[r²SCAN+D3(BJ)] Sm₂Hf₂O₇ (Fd-3m): atomic volume = 13.4 Å3/atom
[LAK] MoReSn2S8 (Pmm2): electronic DOS in a window of about ±0.4 eV centered on the Fermi energy = 0.247 states/eV per atom
[PET-OMat-S (machine-learned potential)] Hf₃W₃C₅ (Cm), biaxial ε∥ = +0.5%, (001) plane: E_strain = 0.912 meV/atom, average in-plane stress (tensile positive) = 2.412 GPa
[PET-OMat-S (machine-learned potential)] AgPd (P3m1): atomic volume = 16.4 Å3/atom
[MEAM (force field)] TiCo (Pm-3m), biaxial ε∥ = -4.5%, (001) plane: softest optical mode frequency at q = 0 (negative if unstable) = 262.0 cm-1
[LDA] SrTiO3 (R3m), +0.75% biaxial strain in the (11-20) plane: calculated E_gap = 1.90 eV [measured: unstrained SrTiO3 (perovskite): band gap 3.2 eV (approximate value)]
[LDA] ZrSnS₂Se₂, free-standing 2D crystal (remark: doubtful): electronic DOS in a window of about ±0.2 eV centered on the Fermi energy = 0.169 states/eV per atom
[CHGNet 0.3.0 (machine-learned potential)] SrCu₂As₂ (P-3m1), +2.4% biaxial (0001) strain at constant perpendicular cell length: E_strain = 8.478 meV/atom, average in-plane stress (tensile positive) = 2.590 GPa
[r2SCAN] RhCu₂Al₆ (C2/m), pressurized to 15 GPa (remark: doubtful): electronic DOS in a window of about ±0.2 eV centered on the Fermi energy = 0.247 states/eV per atom
[r2SCAN] carbon dioxide (P3₁21): atomic volume = 7.1 Å3/atom [measured: CO2 (Pa-3): volume 14.82 Å³/atom (150 K, diffraction)]
[PBE+D3(BJ)] Ga₂Al₂Se₃S (P3m1) (remark: without LO-TO splitting): top zone-centre optical mode = 468 cm-1
[SCAN] strontium nickel tungstate (P4/mcc) (remark: not the ground state): spin polarization near EF = 34.65 %, highest spin magnetic moment among all atomic sites = 1.686 Bohr magnetons [measured: Sr2NiWO6 (I4/m): ordered moment 1.9 μB (for Ni, give or take 0.2, at 1.5 K, by neutron diffraction, on a powder)]
[LDA] CoSnS₃ (R3c), ferromagnetic (0001) sheets with alternating magnetization: net magnetization = 0.00 μB/atom
[PBEsol] In₂GaPAs₂ (Cm), biaxial ε∥ = -2%, (001) plane (remark: without LO-TO splitting): top zone-centre optical mode = 355 cm-1
[PBE+D3] ordered In₀.₅Ga₀.₅S (P-6m2): E_f = -0.69 eV atom⁻¹
[SevenNet-0 (machine-learned potential)] CaSb2O6 (Fm-3m): incompressibility = 163 GPa